Compound	Space group	Case	measured	Theory	Remark	Result
gamma-CuBr	F-43m	-	volume 23.09 Å³/atom (diffraction)	PBE+D3	-	volume 22.3 Å³ per atom
skutterudite RhSb3	-	-	-	optB88-vdW	-	isotropic shear modulus 51.4 GPa; isotropic Young's modulus 129 GPa; isotropic Poisson's ratio 0.254; elastic constant C11 172 GPa; elastic constant C12 45.5 GPa; elastic constant C13 45.5 GPa
monoclinic Nd2O7Ti2	P2_1	-	static permittivity 36 (ceramic, microwave)	GGA-PBE	-	static dielectric constant 41.4
wurtzite CdS	-	-	formation enthalpy -144 kJ/mol (298 K)	r²SCAN+D3	-	formation energy -0.80 eV per atom
B4Mg	Pnma	-	formation enthalpy -105.1 kJ/mol, or -0.2179 eV/atom (298 K)	MACE-MPA-0 (a learned potential that was trained on PBE), at its own relaxed structure and not DFT's	-	formation energy -0.07 eV per atom
Ba2HgS5	Pnma	on the r2SCAN+rVV10 structure	-	r²SCAN0	-	theoretical least direct gap 3.54 eV
rock-salt VN	Fm-3m	-	shear modulus 142 GPa (NaCl type), Young's modulus 380 GPa (cubic, 298 K); VN (Fm-3m): Poisson's ratio 0.256 (film, VRH average of measured elastic constants), C11 533 GPa (film, line-focus acoustic microscopy), C12 135 GPa (film, line-focus acoustic microscopy)	PBE0	-	isotropic shear modulus 198 GPa; isotropic Young's modulus 476 GPa; isotropic Poisson's ratio 0.205; elastic constant C11 646 GPa; elastic constant C12 80.5 GPa; elastic constant C13 80.5 GPa
fluorite-type H2La	-	-	volume 15.09 Å³/atom (diffraction)	vdW-DF3-opt2	-	volume 14.8 Å³ per atom
Ti2InC	P63/mmc	-	a = 3.13, c = 14.06 Å (MAX phase)	r²SCAN+rVV10	-	lattice constant a 3.124 Å; lattice constant c 14.088 Å
Na2CdGe2Se6	Cc	-	-	HSE	-	theoretical band gap 2.47 eV
α-CTa2	-	-	a = 3.106, c = 4.946 Å (293 K, diffraction)	GGA-PBEsol	-	lattice constant a 3.095 Å; lattice constant c 4.922 Å
fergusonite LaNbO4	C2/c	-	static permittivity 20 (ceramic, at microwave frequency)	r²SCAN	-	static dielectric constant 23.7
InSb	-	-	a = 6.479 Å (cubic)	DFT-LDA	-	lattice constant a 6.450 Å
Ag7AsS6	P213	-	-	revPBE	-	theoretical band gap 0.57 eV
Ni3Sn4	C2/m	-	a = 12.214, b = 4.06, c = 5.219 Å (diffraction, on the paper's own axes)	RPBE	-	lattice constant a 12.414 Å; lattice constant b 4.138 Å; lattice constant c 5.321 Å; cell angle β 105.03 degrees
galenobismutite (Bi2PbS4)	-	-	-	B3LYP	it relaxed far from the starting structure	theoretical band gap 2.08 eV
B2 AlCo	Pm-3m	-	formation enthalpy -26.4 kcal/mol (298 K)	rev-vdW-DF2	-	formation energy -0.61 eV per atom
antifluorite Na2S	-	-	C11 81.4 GPa (antifluorite), C12 33.4 GPa (antifluorite)	LAK	-	isotropic shear modulus 22.2 GPa; isotropic Young's modulus 54.4 GPa; isotropic Poisson's ratio 0.226; elastic constant C11 61.9 GPa; elastic constant C12 18.6 GPa; elastic constant C13 18.6 GPa
franklinite (Fe2O4Zn)	-	-	highest zone-centre phonon 647 cm⁻¹ (spinel, 300 K, Raman spectroscopy)	r²SCAN+rVV10	without LO-TO splitting	highest zone-center phonon 658 cm⁻¹
Br5RbSn2	I4/mcm	on the r2SCAN+rVV10 structure	optical gap 3.2 eV (powder, optical spectroscopy)	G₀W₀@r²SCAN	-	theoretical band gap 3.95 eV
beta-B2HfO5	-	-	bulk modulus 223 GPa (single crystal, synchrotron single-crystal X-ray diffraction in a diamond anvil cell)	vdW-DF2	-	bulk modulus 211 GPa
Fe4O5	Cmcm	-	-	DFT-LDA	in its own antiferromagnetic order	magnetic moment 0.00 μB per atom
MnP-type NiSi	Pnma	-	NiSi (Pnma): Young's modulus 132 GPa (average in polycrystalline thin film)	vdW-DF3-opt2	-	isotropic shear modulus 82.9 GPa; isotropic Young's modulus 214 GPa; isotropic Poisson's ratio 0.293; elastic constant C11 273 GPa; elastic constant C12 166 GPa; elastic constant C13 99.1 GPa
orthorhombic HfO3Sr	Pnma	-	-	r²SCAN0	-	volume 13.5 Å³ per atom